{"compound": "GaSbO3", "space_group": "#160", "system": "at a pressure of 1.5 GPa", "method": "GGA-PBEsol", "cell volume per atom [Å^3/atom]": 12.3}
{"compound": "MgCdHgCuO4", "space_group": "Cm", "method": "PET-OMat-S (machine-learned potential)", "cell volume per atom [Å^3/atom]": 14.1}
{"compound": "titanite-type CaGe2O5", "space_group": "#15", "method": "DFT-LDA", "cell volume per atom [Å^3/atom]": 11.0, "lab value": "CaGe2O5 (P1): volume 11.28 Å³/atom (diffraction)"}
{"compound": "ZrHfTiO", "space_group": "Immm", "method": "BLYP", "density of states within about 0.4 eV of the Fermi energy [states/eV per atom]": 0.618}
{"compound": "GaB2N2P", "space_group": "#156", "method": "rVV10", "cell volume per atom [Å^3/atom]": 11.1}
{"compound": "Ca2Zr2PbGeO10", "space_group": "P1", "method": "GGA-PBEsol", "conduction-band effective mass [m0]": 0.74}
{"compound": "TiYN2", "space_group": "#166", "method": "RPA@r²SCAN", "ΔE_f [eV per atom]": -1.73}
{"compound": "Rb2TeO4", "space_group": "#139", "method": "HSE", "remark": "doubtful: two programs disagree under PBEsol", "calculated E_g (direct) [eV]": 3.750}